formula  space group  system  observed  functional  remark  calculated smallest direct gap [eV]
Li2O  Fm-3m  (111) surface, 10.7 Å film  -  r²SCAN  -  3.427
SnSb2Te4  R-3m, no. 166  -  -  DFT-LDA  doubtful: the gap is so narrow that the bands may be crossed or inverted  0.069
In2GaAsSb2  P3m1  (11-20) surface, 4.4 Å film  -  GGA-PBE  -  1.464
In4GaBi5(100) surface  I-4m2, no. 119  film thickness 9.6 Å  -  WC  doubtful: the gap is so narrow that the bands may be crossed or inverted  0.125
rock-salt burnt lime(001) surface  Fm-3m, no. 225  film thickness 4.8 Å  bulk CaO (NaCl structure, Fm-3m): smallest direct gap 6.88 eV (2 K, at X)  HSE06@PBE  -  4.010
carbon(110) surface  Fd-3m, no. 227  3.8 Å thick hydrogen-passivated film  bulk C (diamond, Fd-3m): smallest direct gap 7.3 eV  GGA-PBE  doubtful  4.322
beta-GaS  P63/mmc  sheet, 1 layer  bulk GaS (P63/mmc): smallest direct gap 2.79 eV (powder, diffuse reflectance)  HSE06@PBE  -  3.600
chalcopyrite BeSiAs2(110) surface  I-42d, no. 122  film thickness 15.1 Å  -  LAK  -  1.446
GeSi2(001) surface  C2/m, no. 12  13.5 Å thick hydrogen-passivated film  -  HSE06@PBE  -  1.365
argutite (germanium(IV) oxide)  -  (110)-oriented surface, film thickness 12.7 Å  bulk GeO2 (rutile, P42/mnm): band gap 4.6 eV (single crystal, spectroscopic ellipsometry)  HSE06@PBE  -  2.948
SnSi2Ge3(100) surface  I-4m2, no. 119  8.1 Å thick hydrogen-passivated film  -  PBE0@PBE  -  2.164
Y2Sc2InN5  C2/m, no. 12  -  -  DFT-LDA  -  1.171
SnGeTe2  Cm  -  -  HSE  -  0.473
Sr2Ca2Bi2O(100) surface  Imm2, no. 44  film thickness 9.6 Å  -  r²SCAN  -  0.476
PbSnSeTe  R3m  -  -  HSEsol  -  0.257
InScAl2O6(001) surface  P2_1/c, no. 14  film thickness 10.3 Å  -  GGA-PBEsol  -  1.702
MgZn2Te3  -  (100) film, about 11 Å thick ({110} on the underlying cubic axes), with Se for the outermost Te  -  HSE  -  2.479
SnSiGe2(11-20) surface  R3m, no. 160  4.2 Å thick hydrogen-passivated film  -  GGA-PBE  -  1.975
K5Cl3Br2  R-3m  -  -  GGA-PBEsol  -  4.554
Hf2ZrTiS8  P2/m, no. 10  -  -  DFT-LDA  -  0.520
zinc-blende ZnSe(110) surface  -  film thickness 10.1 Å  bulk ZnSe (F-43m): band gap 2.58 eV (298 K)  HSE  -  2.760
BiSbSe2Te  C2/m, no. 12  2D form, thickness of 2 layers  bulk BiSbSe2Te (tetradymite solid solution, R-3m): band gap 0.3 eV (77 K, scanning tunneling spectroscopy)  PBE0@PBE  -  1.426
half-Heusler LuPtBi(110) surface  -  film thickness 9.4 Å  -  GGA-PBE  doubtful: the gap is so narrow that the bands may be crossed or inverted  0.170
NbVO5  Cm  -  -  r2SCAN+D3(BJ)-ATM  -  2.352
Ga8Se7S  Cm, no. 8  2D form, 1L  -  HSE06@PBE  -  2.957
SrZn2N2(11-20) surface  P-3m1, no. 164  film thickness 7.1 Å  bulk SrZn2N2 (P-3m1): band gap 1.6 eV (powder)  r2SCAN+D4  -  0.633
yttrium monoaluminate  R-3c, no. 167  -  -  HSE06@PBE  -  7.033
Ga2NP(11-20) surface  P3m1, no. 156  film thickness 3.6 Å  -  optB88-vdW  -  2.261
alpha-PbO2-type tin(IV) oxide  -  -  SnO2 (Pbcn): band gap 3.74 eV (film, optical transmission)  GGA-PBEsol  -  1.261
ScAlO3  R3c  (11-20) surface, 7.6 Å film  -  GGA-PBE  -  3.688
Ge2PBr  Pmn2_1, no. 31  2D form, 1L  -  HSE06@PBE  -  1.751
Zn2SSe  Pmc21  (010) surface, 20.5 Å film  -  HSE06@PBE  -  2.582